Calculated properties

Q: What does GGA-PBEsol give for CsRbNaAlH6 in F-43m ((001) plane strained biaxially by +0.5%)?
A: The volume per atom is 14.6 Å^3/atom.

Task: estimate the MACE-MPA-0 (machine-learned potential) result for Pt5CdP in P4/mmm.
Answer: volume per atom 16.0 Å^3/atom

Task: estimate the GGA-PBEsol result for Be2SSe in P-4m2.
Answer: volume per atom 15.6 Å^3/atom

Task: estimate the r²SCAN result for AgZr3 in P-6m2.
Answer: volume per atom 21.9 Å^3/atom
As measured, AgZr3 (P4/mmm) has a volume of 20.78 Å³/atom (diffraction).

Q: What does DFT-LDA give for Cs2H2FCl3 in Fmm2?
A: The volume per atom is 25.0 Å^3/atom.

Q: What does GGA-PBEsol give for AlGa3P2As2 in P3m1 (at a pressure of 4 GPa)?
A: The volume per atom is 20.4 Å^3/atom.

Task: estimate the DFT-LDA result for GaAl2As3 in I-4m2 (at 1 GPa).
Answer: volume per atom 22.1 Å^3/atom

Task: estimate the DFT-LDA result for Rb3LuCl6 in R-3.
Answer: volume per atom 31.1 Å^3/atom

Q: What does MACE-MPA-0 (machine-learned potential) give for YbCd2Sb2 in P-3m1?
A: The volume per atom is 29.0 Å^3/atom.

Q: What does GGA-PBEsol give for InGaN2 in P-4m2?
A: The volume per atom is 13.3 Å^3/atom.

Q: What does PET-OMAD-S (machine-learned potential) give for Rb4HgP2 in R-3m?
A: The volume per atom is 38.8 Å^3/atom.

Q: What does r2SCAN-L give for K4PdPtS4 in Cm?
A: The volume per atom is 24.9 Å^3/atom.